compound, space group, case, functional, remark, result, measured
Gd2MoRu3, "P63/mmc, hexagonal", -, r²SCAN, -, rigidity modulus 31 GPa; elastic modulus (E) 87 GPa, -
MnTi7Ta2O20, Cmmm, -, r2SCAN+U, -, density 5.47 g/cm^3; signed distance to the hull of all other phases (positive above) 22 meV per atom, -
Ni2VSe4, "C2/m, monoclinic", "double counting: fixed, kelvin: 600", "PBEsol+DMFT at 600 K with a fixed double counting, paramagnetic", -, DMFT gap in the paramagnetic phase 0.0 eV; mass enhancement m*/m from DFT+DMFT 1.7; γ_DMFT per f.u. 24.7 mJ/(mol K²); maximum persistent local magnetic moment along one axis in the paramagnetic state (DMFT) 1.0 Bohr magnetons; largest single-axis instantaneous local moment from dynamical mean-field theory 2.12 Bohr magnetons, -
LiYPtGe, "F-43m, cubic", -, GGA-PBE, -, volume 18.8 Å3/atom, -
LiMnPO4·3H2O, "P31c, trigonal", -, r2SCAN+U+rVV10, the magnetic order is undecided, maximum local magnetic moment 4.28 Bohr magnetons; μ_0M 0.00 T; energy advantage of parallel spin alignment over the best alternative arrangement 0.0 meV per magnetic atom, -
LuC, Fm-3m, -, r²SCAN, -, formation energy from the elements -0.25 eV/atom, -
AgMgGaF6, "Imma, orthorhombic", -, HSE, -, calculated E_g^dir 4.88 eV, -
ZrCu5, "F-43m, cubic", -, r²SCAN, -, rigidity modulus 66 GPa; elastic modulus (E) 173 GPa, -
AgBiS2, "P-3m1, trigonal", -, r2SCAN+D4, -, signed distance to the hull of all other phases (positive above) 41 meV per atom, -
MnPt, "Pm-3m, cubic", -, r²SCAN, -, maximum local magnetic moment 4.00 Bohr magnetons; μ_0M 0.22 T; magnitude of the spin polarization at the Fermi level 10 %; energy advantage of parallel spin alignment over the best alternative arrangement -194.3 meV per magnetic atom, "MnPt (P4/mmm): ordered moment = 4.3 μB (powder, for Mn, 295 K, neutron diffraction)"
Lu7Ni2, "C2/c, monoclinic", -, GGA-PBE, -, volume 24.7 Å3/atom, -
K2CuCl2F2, "I4/mmm, tetragonal", -, r²SCAN, -, density 3.07 g/cm^3; signed distance to the hull of all other phases (positive above) 36 meV per atom; cohesive energy (E_coh) 3.50 eV/atom; total density of states (TDOS) at E_F 0.14 per eV per atom, -
Ce2Ir5B2, "R-3m, rhombohedral", -, GGA-PBE, -, density 15.14 g/cm^3; signed distance to the hull of all other phases (positive above) -42 meV per atom; cohesive energy (E_coh) 7.18 eV/atom; total density of states (TDOS) at E_F 0.83 per eV per atom, -
GaTiF6, "P-1, triclinic", -, r2SCAN+U, -, formation energy from the elements -3.30 eV/atom, -
V2CN, "P63/mmc, hexagonal", -, r²SCAN, -, maximum local magnetic moment 0.21 Bohr magnetons; μ_0M 0.00 T; magnitude of the spin polarization at the Fermi level 0.0 %; energy advantage of parallel spin alignment over the best alternative arrangement 0.0 meV per magnetic atom, -
Fe5O8, "F-43m, cubic", -, r²SCAN, -, density 4.69 g/cm^3; signed distance to the hull of all other phases (positive above) 166 meV per atom; cohesive energy (E_coh) 5.00 eV/atom; total density of states (TDOS) at E_F 0.12 per eV per atom, -